DFT results

α-Ti2Se
functional: r2SCAN+rVV10
bulk modulus: 142 GPa

TaTc (space group Pm-3m)
functional: r2SCAN
volume: 16 Å³ per atom
measured: volume = 15.96 Å³/atom (diffraction)

Ag2Se3 (space group Fdd2)
functional: r2SCAN+rVV10
calculated least direct gap: 0.59 eV

MgMnZr2O6 (space group R3)
functional: r2SCAN
bulk modulus: 170 GPa

Al2(CN2)3 (space group R-3c)
functional: DD-r2SCANH
calculated band gap: 5.5 eV

Ti6Ga2C (space group P-3m1), (10-10) surface
functional: r2SCAN
work function: 4.2 eV

Sc6AsSe5 (space group C2/m)
functional: linear response in r2SCAN
electron-phonon coupling λ: 0.41

CsCl-type yttrium monoantimonide (space group Pm-3m)
functional: r2SCAN
energy of formation: -0.9 eV per atom
measured: YSb (NaCl type, Fm-3m): formation enthalpy = -53 kcal/mol, or -1.15 eV/atom